At the r2SCAN+rVV10 level, Ca4AsCl5 (Cmmm, No. 65) shows a formation energy from the elements of -2.46 eV per atom. According to r2SCAN meta-GGA, BaLiSb (P-62m, No. 189) has a mean atomic volume of 32.5 A^3/atom. Experiment gives BaLiSb (P63/mmc) a volume of 31.22 Å³/atom (293 K, diffraction). At the r2SCAN+rVV10 level, PdCsBr3 (Pm-3m, No. 221) (spin-restricted) shows a formation energy from the elements of -1.12 eV per atom. At the r2SCAN+rVV10 level, the (105) surface of Li2Ce4N4S3 (I4/mmm) shows a γ_surf of 1.04 J m⁻². According to VASP (PBEsol with hybrid band edges), Nb-doped WS2 (10^20.45 cm⁻³) grown at 1100 °C with an anion share of 0.9 (remark: in holes, at the solubility limit) has a common logarithm of the doping limit per cubic centimetre of 20.57. According to r2SCAN meta-GGA, Ta2N3F (C2/m) has a mean atomic volume of 13.8 A^3/atom. At the GGA-PBE level, In3Pt(001) surface (P42/mnm, No. 136) (alternative termination) (remark: perhaps lowered by a distortion) shows a γ_surf of 0.38 J m⁻². According to r2SCAN+rVV10, Nb8Ba3O13(001) surface (Pmmm, No. 47) has a γ_surf of 1.33 J m⁻². According to r2SCAN+rVV10, LaAuSi (P-6m2) has a mean atomic volume of 23.2 A^3/atom. According to r2SCAN meta-GGA, PtMgSr (Pnma, No. 62) has a formation energy from the elements of -0.80 eV per atom. According to r2SCAN+rVV10, TlPt2Sb(11-20) surface (P-6m2, No. 187) has a γ_surf of 1.12 J m⁻². According to VASP (RPBE), Pd/Rh/Au(111) at −1% strain has a center of the d band of -1.71 eV, a minimum exchange energy with the second layer of -0.08 eV, a signed deviation of OH from the scaling relation of -0.14 eV and an oxygen reduction reaction (ORR) overpotential of 1.11 V. According to r2SCAN meta-GGA, TlMoO6P (Fddd, No. 70) has a total magnetic moment per atom of 0.00 μ_B/atom. According to r2SCAN meta-GGA, Mg2Li3SbTe2 (P63mc, No. 186) has a formation energy from the elements of -0.97 eV per atom. According to DD-r2SCANH, O3-ScNaO2 (R-3m, No. 166) has an Eg^dir − Eg (DD-r2SCANH) of 0.73 eV. According to r2SCAN+rVV10, Dy5Na3Cl18 (P3, No. 143) has a calculated density of 4.37 g/cm^3 and an energy relative to competing phases of 12 meV per atom. At the r2SCAN, against HSE06's band edges level, interstitial H in zinc-blende BP (F-43m) shows a donor level below the CBM of 0.73 eV, an acceptor level of interstitial hydrogen above the valence-band maximum of 1.23 eV and an ionisation energy of the defect's deepest level with respect to the closer band edge of 0.73 eV. According to DD-r2SCANH with spin-orbit coupling, SrHgO2 (R-3m) has an Eg^dir − Eg (DD-r2SCANH) of 0.21 eV. At the r2SCAN meta-GGA level, Th2SbO2 (I4/mmm) shows a max. atomic moment of 0.13 Bohr magnetons, a net magnetization of 0.11 T, a spin polarization ratio at the Fermi energy (absolute value) of 83 % and a magnetic energy difference ΔE = E_other − EFM (lowest-energy other order) of 131 meV per magnetic atom. At the r2SCAN ΔSCF with a full core hole level, the H3C–Si(O)(O)–O–Si–SH dimer on a surface strained by +1% shows an O 1s binding energy shift of -0.59 eV, a Si 2p XPS shift of the left-hand atom of 2.85 eV and a right-atom Si 2p BE shift of 1.48 eV. According to r2SCAN meta-GGA, HfK2TeO6 (Fm-3m, No. 225) has a total magnetic moment per atom of 0.00 μ_B/atom. According to r2SCAN meta-GGA, La2PdAu (Amm2) has a calculated density of 9.02 g/cm^3, an energy relative to competing phases of 8 meV per atom, a cohesive energy of 4.71 eV per atom and a density of states at the Fermi energy of 0.93 per eV per atom. At the r2SCAN+rVV10 level, Sn2InTe4 (R-3m, No. 166) shows a total magnetic moment per atom of 0.00 μ_B/atom. At the r2SCAN meta-GGA level, WCrB6 (R3m) shows a mean atomic volume of 8.6 A^3/atom.